| Compound | Space group | System | Functional | Calculated band gap [eV] | experimental value |
|---|---|---|---|---|---|
| gadolinium orthoaluminate (GdAlO₃) | R-3c | - | PW91 | 2.94 | GdAlO3 (Pnma): optical gap = 7.08 eV (host exciton energy) |
| Si₂GeN₄ | I-42d | - | PBEsol | 3.06 | - |
| Rh2O3 | R-3c | (0001) surface, 4.7 Å film | LDA | 0.00 | bulk Rh2O3 (I, R-3c): band gap = 1.4 eV |
| ordered Mg₀.₂₅Cd₀.₂₅Zn₀.₃₇₅Hg₀.₁₂₅Te | Cm | - | r2SCANh | 1.88 | - |
| CsTlClI(110) | P4mm | thickness t = 6.8 Å | r2SCAN | 3.79 | - |
| PtPdSe₂S₂ | Pc | - | HSE06@PBE | 0.80 | - |
| CaSn₃Ta₄O₁₄ (calcium tin tantalum oxide) | R-3m | - | SCAN | 1.41 | - |
| Zn2SeTe | R3m | - | LDA | 0.57 | ZnSe0.5Te0.5 (alloy, F-43m): band gap = 2.3 eV |
| M'-yttrium orthotantalate(010) | P2/c | thickness t = 11.1 Å | PBE | 4.15 | YTaO4 (P2/c): optical gap = 5.1 eV (at an unstated temperature, from absorption and luminescence, on a powder) |
| MgZr intermetallic | R-3m | (11-20) facet, thickness t = 10.6 Å | optB88-vdW | 0.00 | - |
| RbSb₂S₄ | P-1 | - | HSE06@PBE | 2.08 | - |
| 3C-carborundum(110) | F-43m | 6.2 Å layer with hydrogen surface passivation | PBE0@PBE | 4.10 | bulk SiC (3C, F-43m): band gap = 2.2 eV (bulk) |
| Ti₂AgCu intermetallic | P4mm | (110) facet, thickness t = 6.7 Å | PBE | 0.00 | - |
| ZnAs | Pbca | (010) surface, 7.3 Å film | PW91 | 1.06 | bulk ZnAs (Pbca): band gap = 0.9 eV (diffuse reflectance) |
| ordered Mg₀.₅Zn₀.₅Se | - | (11-20) film, ≈10 Å thick, Se → Te substitution at the outermost Se sites | revPBE+D3(BJ) | 2.40 | - |
| CrNb2CN2 | Imm2 | (010) surface, 6.5 Å film | LDA | 0.00 | - |
| rocksalt strontium monotelluride(110) | Fm-3m | thickness t = 11.7 Å | PBE | 1.41 | bulk SrTe (Fm-3m): smallest direct gap = 3.6 eV (optical spectroscopy) |
| Hf₂Zr₂N₃ (hafnium zirconium nitride) | R3m | (11-20) facet, thickness t = 4.8 Å | r2SCAN | 0.00 | - |
| Y₂Sc₂InN₅ (yttrium scandium indium nitride) | I4/mmm | (110) facet, thickness t = 4.8 Å | LDA | 0.96 | - |
| ordered AlP₀.₇₅As₀.₂₅(11-20) | R3m | thickness t = 7.9 Å | PBE | 1.32 | - |
| InGa₂As₃ (indium gallium arsenide) | Cm | - | PBE0 | 1.56 | - |
| ordered In₀.₈Ga₀.₂P(11-20) | R3m | thickness t = 4.2 Å | PBE | 1.87 | bulk In0.8Ga0.2P (alloy, F-43m): band gap = 1.54 eV (single crystal, 300 K, direct, absorption) |
| SbO | Pm-3m | - | PBE | 0.00 | - |
| Al₂GaAs₃ (aluminum gallium arsenide) | Imm2 | (010) facet, thickness t = 6.1 Å | PBEsol | 0.34 | - |